Computed values

We ran PBE on B1 Be1 C1 Ta1 (No. 164) and found that its volume per atom is 8.8 Å^3/atom.
When Cl6 Li1 Mn1 V1 (No. 149) (double counting: following, kelvin: 1200) is calculated with PBEsol+DMFT at 1200 K, paramagnetic, the paramagnetic DMFT band gap is 1.1 eV, the maximum persistent local magnetic moment along one axis in the paramagnetic state (DMFT) is 4.8 Bohr magnetons and the largest single-axis instantaneous local moment from dynamical mean-field theory is 4.86 Bohr magnetons.
We ran PBE on K1 Nb1 Se2 (No. 194) and found that its volume per atom is 23.3 Å^3/atom. In the lab, K1 Nb1 Se2 (P63/mmc) shows a volume of 22.34 Å³/atom (diffraction).
When Ag1 F5 Mn1 (No. 2) is calculated with r2SCAN+U+rVV10, the net spin moment is 0.43 μB/atom.
We ran HSE06+D3 on Be1 F1 I1 (No. 14) and found that its volume per atom is 22.2 Å^3/atom.
We ran r2SCAN on PdSnF6 (R-3) and found that its calculated energy gap is 2.43 eV.
When B1 Co1 (No. 198) is calculated with PBE, the calculated energy gap is 0.00 eV. Measurements on B1 Co1 (Pnma) find a band gap of 0 eV (a metal, no gap).
When BaAu2 (P6/mmm) is calculated with PBE, the bulk modulus is 45 GPa.
When CaIn2P2 (P63/mmc) is calculated with PBE, the ΔEf is -0.62 eV per atom.
We ran r2SCAN+rVV10 on Bi2 I2 Mo1 O5 (No. 38) and found that its ΔEf is -1.40 eV per atom.
We ran r2SCAN on In1 O6 Os2 (No. 136) and found that its max. atomic moment is 0.90 Bohr magnetons, its saturation magnetization is 0.00 T, its Fermi-level spin polarization magnitude is 0.0 % and its FM stabilisation energy against the most favourable competing order is -122 meV per magnetic atom.
When Ga2 Mn3 Si1 Y3 (No. 189) is calculated with r2SCAN, the mass density is 5.49 g/cc, the atomization energy per atom is 4.14 eV per atom and the total density of states (TDOS) at EF is 0.413 per eV per atom.
We ran r2SCAN+rVV10 on K2CdZnP2 (Ibam) (remark: the crystal is unstable) and found that its −ΔE_rxn for O2 uptake is 8.41 eV per molecule.
When I4 Pd1 Pt1 (No. 155) is calculated with HSE06+D3, the calculated Eg^dir is 0.57 eV, the calculated energy gap including spin-orbit interaction is 0.57 eV, the mass density is 6.51 g/cc and the energy above the lowest-energy combination of other phases is 120 meV atom⁻¹.
When Hf1 O3 Zn1 (No. 161) is calculated with r2SCAN, the mass density is 8.40 g/cc, the energy above the lowest-energy combination of other phases is 64 meV atom⁻¹ and the atomization energy per atom is 6.14 eV per atom.
We ran HSEsol on Br6 Cs2 I1 Sb1 (No. 225) and found that its net spin moment is 0.00 μB/atom.